Calculated properties

r²SCAN run on ordered Mg0.25Zn0.75O(11-20) surface [R3m], film thickness 6.4 Å finished: valence band maximum below the vacuum level = 5.84 eV
GGA-PBEsol run on Co3NbTa2Ge2Si [Amm2] (remark: doubtful: the average over energy may be far from the value at the Fermi level itself, and can even change the other way) finished: electronic density of states near the Fermi level (within about 0.4 eV) = 0.794 states/eV per atom
LDA run on VLaGe3 [P63/mmc], Ba substituting for La, on 1 of 6 sublattice sites finished: electronic density of states near the Fermi level (within about 0.4 eV) = 0.476 states/eV per atom
r²SCAN run on Sn4Pd(110) surface [Ccce], film thickness 8.6 Å finished: surface formation energy = 0.52 J/m2
GGA-PBE run on AlGaSe3(010) surface [Cc], film thickness 13.7 Å finished: average nearest-neighbor distance = 2.390 angstrom, film thickness measured between the outermost atomic centers = 11.86 angstrom, separation of the closest pair of atoms = 2.330 angstrom
PBE0 run on ordered In0.2Al0.8P0.6As0.4 [Cm] finished: calculated max. energy gap near EF = 2.669 eV, calculated energy of the lowest unoccupied state relative to the highest occupied state = 2.669 eV
WC run on wurtzite CdSe(10-10) surface [P63mc], film thickness 15.2 Å (remark: doubtful: it includes the strain energy of another functional's geometry) finished: surface formation energy = 0.36 J/m2
r2SCAN+D3(BJ) run on ordered Hf0.5Zr0.5S1.5Te0.5 [Cm], 2D sheet, 2-layer slab finished: cleavage energy Ecl = 0.32 J/m2
rev-vdW-DF2 run on BiSbSeTe2 [Pm] (remark: doubtful: the gap is so narrow that the bands may be crossed or inverted) finished: calculated band gap = 0.14 eV
GGA-PBEsol run on TaAlO4 [Pbcn] finished: a-axis length = 4.474 angstrom, cell length b = 11.30 angstrom, cell length c = 4.767 angstrom, theoretical density = 7.496 g/cm³, average nearest-neighbor distance = 1.892 angstrom, separation of the closest pair of atoms = 1.879 angstrom [experimental value: a = 4.473, b = 11.308, c = 4.775 Å (diffraction, on the paper's own axes), density 7.47 g/cm³ (alumotantite)]
WC run on ordered W0.4Mo0.6N [P-6m2], Hf substituting for W, dopant: Hf, 25% finished: electronic density of states near the Fermi level (within about 0.4 eV) = 0.482 states/eV per atom
optB88-vdW run on ordered Hf0.5Zr0.5W2 [F-43m], neutral W monovacancy, 24-site supercell, all Δμ = 0 relative to the elemental phases (remark: doubtful: it includes the strain energy of another functional's geometry) finished: formation enthalpy = 3.97 eV
r2SCAN+D3(BJ) run on W3NbS7Se [P3m1] finished: a-axis length = 3.222 angstrom, cell length c = 24.79 angstrom
HSE06@PBE run on MgCdSe2 [R3m], (11-20) surface, 8.6 Å film finished: calculated band gap = 2.81 eV
LDA run on ordered W0.5Mo0.5Se2 [Pmmn], 2D sheet, 1-layer finished: valence band maximum below the vacuum level = 5.46 eV
PW91 run on MoS2, sheet finished: valence band maximum below the vacuum level = 5.99 eV
r²SCAN run on PtRb2Cl4 [P4/mmm], Bi substituting for Pt, on 1 of 4 sublattice sites finished: energy of substitution = -0.55 eV
r²SCAN run on AlGa2SbAs2 [Cm] finished: a-axis length = 13.66 angstrom, cell length b = 4.125 angstrom, cell length c = 5.825 angstrom, interaxial angle β in the conventional cell = 115.1 °
GGA-PBEsol run on Al3PAs2(11-20) surface [P3m1], film thickness 5.9 Å finished: EA = 5.18 eV
LDA run on W2Se3Te [P3m1], neutral Te vacancy, 24-atom cell, from the pure elements (remark: doubtful: it includes the strain energy of another functional's geometry) finished: formation enthalpy = 2.52 eV
vdW-DF-C09 run on NiCoAs2 [P-3m1] finished: electronic density of states near the Fermi level (within about 0.2 eV) = 0.704 states/eV per atom, Fermi-surface average of vF = 4.312 10⁵ m/s
revPBE run on Al2AsBi [R3m] (remark: doubtful: it includes the strain energy of another functional's geometry) finished: ΔHf = -0.13 eV/atom
GGA-PBEsol run on Sn3Zn2O8 [P63mc], N substituting for O (next to 3 Sn), on 1 of 16 sublattice sites finished: net spin magnetisation per cell = 1 μB, largest local magnetic moment (spin contribution) = 0.253 μB
GGA-PBEsol run on Cu3AgAs4S4 [Pm], neutral As monovacancy (site 2 of 4), calculated in a cell of 24 atoms finished: electronic density of states near the Fermi level (within about 0.4 eV) = 0.234 states/eV per atom
GGA-PBEsol run on Ti2La2SiO9 [C2/m], neutral La monovacancy (7-fold site), calculated in a cell of 28 atoms finished: calculated max. energy gap near EF = 1.752 eV, calculated energy of the lowest unoccupied state relative to the highest occupied state = 0.000 eV
GGA-PBEsol run on Ga3AsSb2(100) surface [I-4m2], film thickness 4.2 Å finished: average nearest-neighbor distance = 2.513 angstrom, film thickness measured between the outermost atomic centers = 3.333 angstrom, separation of the closest pair of atoms = 2.393 angstrom
GGA-PBE run on NbSiC2, thin (11-20)-oriented layer, t ≈ 8 Å, outermost Nb atoms replaced with W finished: electron work function = 4.61 eV
MACE-MPA-0 (machine-learned potential) run on ScAlO3 [Cm] finished: ΔHf = -3.31 eV/atom
r²SCAN run on diamond cubic Si [Fd-3m], (001) surface, 13.6 Å film, hydrogen-capped finished: calculated band gap = 1.23 eV [experimental value: bulk Si (cubic, Fd-3m): band gap 1.11 eV]
GGA-PBE run on GaTlSSe, 2D sheet (remark: doubtful) finished: EA = 4.85 eV
GGA-PBEsol run on ordered PbSe0.25S0.25Te0.5 [P4/mmm] finished: energy relative to the composition-weighted average of Pb2SeTe and Pb2STe in their P4/mmm forms = 1.823 meV per atom
GGA-PBE run on AlGa2Sb3(100) surface [Imm2], film thickness 4.4 Å finished: average nearest-neighbor distance = 2.644 angstrom, film thickness measured between the outermost atomic centers = 2.827 angstrom, separation of the closest pair of atoms = 2.642 angstrom